Calculated properties

ReVS2Se2 (P3m1, No. 156) / PBE+D3(BJ) / density 7.292 g/cm³ / average nearest-neighbor distance ⟨dNN⟩ 2.406 Å / a-axis length 3.255 Å / length of lattice vector c 11.40 Å / avg. NN distance at the Re site (6 neighbors) 2.451 Å
ordered Zr0.75Ti0.25O2 (Amm2, No. 38) / HSEsol / computed lowest direct bandgap 4.421 eV
Ba3Ru2O7 (I4/mmm, No. 139) / DFT (PBEsol) (remark: doubtful) / net magnetization 0.2 μ_B/atom
W3Mo2Si10 (C2/m) / PET-OMat-S (machine-learned potential) / K0 210 GPa
ScMn4Al8 (I4/mmm), +1.5% uniaxial strain along [100] / MACE-MPA-0 (machine-learned potential) / volume 15 Å^3/atom; vs measured: unstrained ScMn4Al8 (I4/mmm): volume = 14.99 Å³/atom (diffraction)
ordered Mg0.5Zn0.5O (R-3m, No. 166), biaxial ε∥ = +1.2%, (0001) plane / HSE06@PBE / computed lowest direct bandgap 4.710 eV; vs measured: Mg0.5Zn0.5O (alloy, P63mc): band gap = 4.5 eV (film)
ordered Sn0.1Si0.4Ge0.5 (Cm, No. 8), uniaxial [001] strain of -2% / DFT (r2SCAN) / computed lowest direct bandgap 0.778 eV
CdPtH6 (R-3m, No. 166) / PET-MAD-S 1.6+D3(BJ) (machine-learned potential) / volume 11 Å^3/atom